PBEsol run on hexagonal LaBr3, +1.2% (0001) biaxial strain finished: lattice strain Δd/d0 of the (0001) planes = -1.146 %
r²SCAN run on CsBrF in I4/mmm, No. 139 (remark: doubtful: it includes the strain energy of another functional's geometry) finished: ΔHf = -2.01 eV atom⁻¹
HSE06@PBE run on MgSiN2 in R3m, +1.5% biaxial strain in the (0001) plane finished: calculated VBM–CBM gap = 2.66 eV [observed: unstrained MgSiN2 (wurtzite-type superstructure, orthorhombic, Pna21): band gap 5.6 eV (powder, X-ray absorption and emission spectroscopy)]
PBE run on Pb2SbPO6 in Fm-3m, No. 225, lattice parameters set to Ba2SbPO6 values finished: calculated VBM–CBM gap = 1.91 eV
PBE run on HgCd5Te6 in C2/m, No. 12, at 3 GPa finished: a-axis lattice constant = 22.18 Å, b = 4.230 Å, c = 7.442 Å, crystal density = 7.648 g/cm³, avg. NN distance rNN = 2.897 Å, minimum first-shell distance around Te = 2.770 Å
PBE run on CoPtSi2 in Pmc2_1, No. 26, -1.2% uniaxial deformation along [100] finished: mean atomic volume = 13.4 Å³/atom
PET-OMAD-S (machine-learned potential) run on ordered Hf0.5Ti0.5O2 in C2/m, No. 12, +1.6% (001) biaxial strain finished: elastic strain energy = 5.646 meV atom⁻¹, average in-plane stress (tensile positive) = 4.490 GPa
PBE run on Sn3SiO8 in R-3 finished: mean atomic volume = 10.6 Å³/atom